crystal  symmetry  system  functional  result  observed
I₂Sr₂Te  R3̄m, no. 166  -  vdW-DF-cx  B0 20 GPa  -
Ga₅Mn₂  P4/mbm, no. 127  (001)-plane biaxial strain: -1.5%  PET-OMat-S (machine-learned potential)  volume per atom 14.5 Å3/atom  unstrained Ga5Mn2 (P4/mbm): volume 15.19 Å³/atom (293 K, diffraction)
Mo₄NbW₂  C2/m, no. 12  +1.6% axial strain in the [001] direction  DFT (r2SCAN)  maximum distance from Mo to its first-shell neighbors 2.796 Å; average lateral strain -0.502 %  -
MgCuZn4O6  P3  -  DFT (PBEsol)  formation energy -1.48 eV atom⁻¹  -
NiZrO3  R-3  -  DFT (r2SCAN)  net magnetization 0.00 μ_B/atom  -
Cd₂GeSnSr₃  C2/m, no. 12  -  GAM  density of states N(E) averaged over approximately EF ± 0.4 eV 0.630 states/eV per atom  -
TiW  P42/mmc  -  r2SCAN-L  density of states N(E) averaged over approximately EF ± 0.4 eV 1.328 states/eV per atom  -
HfLuN₂  R3̄m, no. 166  -  mBEEF  density of states N(E) averaged over approximately EF ± 0.2 eV 0.211 states/eV per atom; mean magnitude of the group velocity on the Fermi surface 9.143 10⁵ m/s  -